Computed values

ZrWN (space group P4/nmm), neutral N self-interstitial (N_{i}), 24-atom cell | DFT-PBEsol | density of electronic states g(E) within roughly 0.4 eV on either side of the Fermi level 0.691 states/eV per atom
PrMnSi (space group P4/nmm) | DFT-PBEsol | V/N 18 Å^3/atom
InGa3PAs3 (space group R3m), (11-20) slab, 4.0 Å film | DFT-HSE06 | calculated Eg 2.3 eV
Mg2Au4AgZn (space group P4/mmm), neutral N interstitial, 32-atom cell, from the pure elements | DFT-HSE06 (remark: doubtful: it includes the strain energy of another functional's geometry) | formation enthalpy 2.7 eV
Sc5Si3 (space group P6_3/mcm), Bi incorporated on the Sc sublattice (BiSc) (8-fold site), 3.33% Bi | DFT-PBEsol | density of electronic states g(E) within roughly 0.4 eV on either side of the Fermi level 0.704 states/eV per atom
Ga2Al6B8CN15 (space group P1) | r2SCAN+D4 | calculated largest energy gap near the Fermi level 3.673 eV
BeZnSeTe (space group P3m1) | DFT-PBEsol | average electronic part of the relative permittivity 7.430 | static refractive index n(0) averaged over directions 2.726
Ba4MgAg2 (space group P6_3/mmc) | r2SCAN+D3(BJ)-ATM | density of electronic states g(E) within roughly 0.4 eV on either side of the Fermi level 0.898 states/eV per atom
WRu2Al (space group Fm-3m), (110) slab, 8.6 Å film | BLYP | work function 4.1 eV
bcc Hf | LAK | V/N 23 Å^3/atom [measured: Hf (P63/mmc): volume 22.38 Å³/atom (diffraction)]
scheelite-type ScVO4 (space group I4_1/a), neutral O monovacancy (v_{O}), 24-atom cell, from the pure elements | DFT-PBEsol | formation enthalpy 4.7 eV
CrGa4 (space group R-3m) | DFT-PBEsol | density of electronic states g(E) within roughly 0.4 eV on either side of the Fermi level 0.256 states/eV per atom